DFT results

Q: What does HSE give for orthorhombic ZrRhPdAg (Pmmm) (remark: without LO-TO splitting)?
A: The highest zone-center phonon is 216 cm⁻¹.

Q: What does LDA give for tetragonal InAl2NP2 (I-4m2) (-4.5% [001] uniaxial strain)?
A: The calculated band gap is 0.58 eV.

Task: estimate the PET-OMAD-S (machine-learned potential) result for tetragonal Hf2NbC2N (I4mm).
Answer: bulk modulus 251 GPa

Q: What does r²SCAN give for NaLiSnF6 (P312)?
A: The lowest optical phonon at the zone centre (negative if imaginary) is 111.0 cm⁻¹, the mean electronic relative permittivity is 2.057, the long-wavelength refractive index (mean over directions) is 1.434 and the birefringence (extraordinary less ordinary index) is 0.003.

As measured, ZnO (P63mc) has a volume of 11.90 Å³/atom (293 K, diffraction).
Q: What does GGA-PBEsol give for B1 zinc(II) oxide?
A: The volume is 9.7 Å³ per atom.

Q: What does r²SCAN give for MnP-type WP (Pnma) (+2% biaxial strain in the (010) plane, other dimensions held)?
A: The lowest optical phonon at the zone centre (negative if imaginary) is 109.2 cm⁻¹.

Task: estimate the optB88-vdW result for InCuHfSe3 (Cmcm).
Answer: volume 23.6 Å³ per atom

Task: estimate the MACE-MPA-0 (machine-learned potential) result for trigonal ordered Na0.5Li0.5BeP (P-3m1).
Answer: lowest optical phonon at the zone centre (negative if imaginary) 114.0 cm⁻¹

Q: What does r²SCAN give for monoclinic ordered Na0.25Li0.75Cl0.5I0.5 (C2)?
A: The static dielectric constant is 5.0.

Q: What does GGA-PBEsol give for trigonal Ru3AlNi2 (P3m1)?
A: The density of states within about 0.2 eV of the Fermi level is 0.827 states/eV per atom, the shear modulus (Hill average) is 125.9 GPa, the Young's modulus (Hill average) is 323.7 GPa, the elastic constant C11 is 437.0 GPa, the elastic constant C12 is 161.1 GPa and the elastic constant C13 is 154.7 GPa.

Task: estimate the HSE result for tetragonal Li2MnSnSe4 (I-4) ((001)-plane biaxial strain: +1.5%).
Answer: highest zone-centre vibration of the computed cell 337.1 cm⁻¹, largest spin moment on one atom 4.541 μB, energy relative to the unstrained cell 1.114 meV/atom and mean in-plane stress, positive in tension 0.454 GPa

Q: What does SCAN give for HfPdSi (Pnma) (remark: doubtful: it includes the strain energy of another functional's geometry)?
A: The formation energy is -1.01 eV per atom.

Q: What does r²SCAN give for monoclinic ordered Cd0.5Zn0.5Sn0.5Ge0.5O2 (Pm)?
A: The lattice constant a is 4.756 Å, the lattice constant b is 3.172 Å, the lattice constant c is 7.709 Å, the density is 6.187 g/cm³, the mean distance to the nearest neighbour is 2.002 Å and the β of the conventional cell is 91.42 °.

Task: estimate the HSE result for rhombohedral ordered SrTe0.25Se0.75 (R-3m).
Answer: calculated smallest direct gap 3.162 eV

Q: What does r²SCAN give for orthorhombic Sc2S2Te (Immm) ((100)-plane biaxial strain: +1.5%)?
A: The energy relative to the unstrained cell is 4.284 meV/atom and the mean in-plane stress, positive in tension is 1.770 GPa.

Q: What does MACE-MPA-0 (machine-learned potential) give for Ca2Cu2PAs (P-6m2) (-1.6% uniaxial strain along [1-100]) (remark: without LO-TO splitting)?
A: The highest zone-center phonon is 263 cm⁻¹.

Q: What does GGA-PBEsol give for CaGa2Se4 (P-42m) (remark: doubtful)?
A: The static dielectric constant is 9.4.

Q: What does optPBE-vdW give for orthorhombic SnPSe (Immm) (remark: doubtful: the gap is so narrow that the bands may be inverted)?
A: The electron effective mass is 0.33 electron masses.

Q: What does r²SCAN give for cubic V3P (Pm-3n)?
A: The volume is 12.2 Å³ per atom.

Q: What does HSE give for monoclinic ordered Cd0.25Zn0.5Hg0.25Se0.75Te0.25 (Cm)?
A: The electron effective mass is 0.09 electron masses.

Task: estimate the DD-r2SCANH+SOC result for rhombohedral ordered Mg1.5Zn0.5GeO4 (R-3m) (at the lattice parameters of Mg3ZnSi2O8).
Answer: calculated band gap 6.60 eV

Q: What does MACE-MPA-0 (machine-learned potential) give for hexagonal Zr4SnPN2 (P-6m2)?
A: The volume is 16.3 Å³ per atom.

Task: estimate the optB88-vdW+U result for trigonal VInSbF6 (P3).
Answer: calculated band gap 2.19 eV

Q: What does HSE give for monoclinic Li2SiSe3 (Cc)?
A: The calculated smallest direct gap is 3.578 eV.

Q: What does GFN1-xTB (tight binding) give for orthorhombic ordered GaP0.6As0.4 (Imm2)?
A: The lowest optical phonon at the zone centre (negative if imaginary) is 58.84 cm⁻¹.

Experiment gives VMn2Al (L21, Fm-3m) a saturation moment per atom of 0.485 μB (5 K).
Task: estimate the r2SCAN+rVV10 result for tetragonal VMn2Al (I4/mmm) (remark: doubtful).
Answer: magnetic moment 1.05 μB per atom

Q: What does DSH give for orthorhombic InAl2PAs2 (Imm2) (2 GPa)?
A: The calculated band gap is 2.26 eV.

Task: estimate the optPBE-vdW result for tetragonal CaPtZn2 (P4/mmm).
Answer: resistivity times mean free path, ρλ (in the basal plane) 11.27 10⁻¹⁶ Ω m², resistivity times mean free path, ρλ (along c) 10.34 10⁻¹⁶ Ω m², Poisson's ratio (Hill average) 0.340, longitudinal speed of sound in a polycrystal 3.485 km/s, transverse speed of sound in a polycrystal 1.714 km/s and elastic Debye temperature 215.4 K

In experiments on unstrained SiO2 (quartz, P3121), the band gap is 9.0 eV (approximate).
Task: estimate the GGA-PBEsol result for α-quartz SiO2 (P3221) (+1.5% uniaxial strain along [0001], other dimensions held).
Answer: calculated band gap 5.69 eV

Task: estimate the MACE-MPA-0 (machine-learned potential) result for orthorhombic YLiSSe (Cmm2).
Answer: bulk modulus 55 GPa

Task: estimate the HSE06+D3(BJ) result for LuBiO2I2 (P4mm).
Answer: elastic constant C13 18.60 GPa, elastic constant C33 40.67 GPa, elastic constant C44 18.52 GPa and Poisson's ratio (Hill average) 0.227

Task: estimate the r²SCAN result for WAl (P4/mmm).
Answer: density 11.47 g/cm³, mean distance to the nearest neighbour 2.702 Å, lattice constant a 2.702 Å, lattice constant c 4.181 Å and mean distance from the W site to its 12 nearest neighbours 2.789 Å